Task: estimate the DFT (r2SCAN) result for Sc3CS2 (C2/m).
Answer: elastic constant (C44) 91.4 GPa, elastic constant (C55) 93.1 GPa, elastic constant (C66) 92.1 GPa, elastic constant (C15) -14.1 GPa, elastic constant (C25) 15.9 GPa and elastic constant (C35) 0.6 GPa

Task: estimate the DFT (r2SCAN) result for Rh3Pt2Ga3 (Immm).
Answer: elastic constant (C44) 21.7 GPa, elastic constant (C55) 88.6 GPa and elastic constant (C66) 104 GPa

Task: estimate the DFT (r2SCAN) result for HfMo2Mn9 (Cm).
Answer: elastic constant (C11) 223 GPa, elastic constant (C12) 26.8 GPa, elastic constant (C13) 50.3 GPa, elastic constant (C22) 184 GPa, elastic constant (C23) 17.1 GPa and elastic constant (C33) 222 GPa

Q: What does DFT (r2SCAN) give for CaLa14Mg (P4/mmm)?
A: The elastic constant (C11) is 48.9 GPa, the elastic constant (C12) is 1.1 GPa, the elastic constant (C13) is 14.2 GPa, the elastic constant (C33) is 36.0 GPa, the elastic constant (C44) is 23.2 GPa and the elastic constant (C66) is 10.2 GPa.

Task: estimate the DFT (r2SCAN) result for Nb2PdW (Cmmm).
Answer: elastic constant (C11) 314 GPa, elastic constant (C12) 183 GPa, elastic constant (C13) 177 GPa, elastic constant (C22) 335 GPa, elastic constant (C23) 132 GPa and elastic constant (C33) 351 GPa

Q: What does r²SCAN+rVV10 give for Br4Os (Pbca)?
A: The elastic constant (C11) is 50.1 GPa, the elastic constant (C12) is 8.5 GPa, the elastic constant (C13) is 8.8 GPa, the elastic constant (C22) is 28.1 GPa, the elastic constant (C23) is 6.6 GPa and the elastic constant (C33) is 34.1 GPa.

Q: What does DFT (r2SCAN) give for MnSe6V3 (R3)?
A: The elastic constant (C15) is 3.0 GPa.

Q: What does DFT (r2SCAN) give for fcc Ca?
A: The elastic constant (C11) is 22.8 GPa, the elastic constant (C12) is 15.5 GPa and the elastic constant (C44) is 16.7 GPa.
In experiments on Ca (Fm-3m), the C11 is 27 GPa, the C12 is 18.22 GPa (inelastic neutron scattering) and the C44 is 16.3 GPa (fcc, single crystal, 295 K).

Task: estimate the r²SCAN+U result for Cr2Mn3O24P6Ti (P1).
Answer: elastic constant (C44) 48.4 GPa, elastic constant (C55) 49.4 GPa, elastic constant (C66) 57.8 GPa, elastic constant (C14) -10.2 GPa, elastic constant (C15) -4.9 GPa and elastic constant (C16) -11.5 GPa

Task: estimate the r²SCAN+U result for Ca2FeAl2HSi4BO16 (P-1).
Answer: elastic constant (C11) 239 GPa, elastic constant (C12) 82.4 GPa, elastic constant (C13) 74.8 GPa, elastic constant (C22) 215 GPa, elastic constant (C23) 73.7 GPa and elastic constant (C33) 200 GPa

Q: What does DFT (r2SCAN) give for YF3 (Pm-3m)?
A: The elastic constant (C11) is 208 GPa, the elastic constant (C12) is 12.5 GPa and the elastic constant (C44) is 9.7 GPa.

Q: What does r²SCAN+rVV10 give for C6H12Cl2GeSe2 (Cmc21)?
A: The elastic constant (C44) is 7.4 GPa, the elastic constant (C55) is 4.7 GPa and the elastic constant (C66) is 0.2 GPa.

Task: estimate the DFT (r2SCAN) result for PdSn3Y3 (C2/m).
Answer: elastic constant (C44) 51.9 GPa, elastic constant (C55) 34.9 GPa, elastic constant (C66) 40.7 GPa, elastic constant (C15) -0.9 GPa, elastic constant (C25) 3.8 GPa and elastic constant (C35) 1.7 GPa

Task: estimate the DFT (r2SCAN) result for AlF9Y2 (P-3m1).
Answer: elastic constant (C11) 141 GPa, elastic constant (C12) 50.8 GPa, elastic constant (C13) 79.8 GPa, elastic constant (C33) 112 GPa, elastic constant (C44) 75.0 GPa and elastic constant (C14) -42.1 GPa

Task: estimate the r²SCAN+rVV10 result for As2BaSrZn (Cmc21).
Answer: elastic constant (C11) 98.2 GPa, elastic constant (C12) 32.9 GPa, elastic constant (C13) 28.1 GPa, elastic constant (C22) 78.1 GPa, elastic constant (C23) 33.8 GPa and elastic constant (C33) 53.9 GPa

Task: estimate the r²SCAN+rVV10 result for FS2SbSr (P-1).
Answer: elastic constant (C24) 0.5 GPa, elastic constant (C25) 0.2 GPa, elastic constant (C26) -0.1 GPa, elastic constant (C34) 3.6 GPa, elastic constant (C35) 9.2 GPa and elastic constant (C36) 0.4 GPa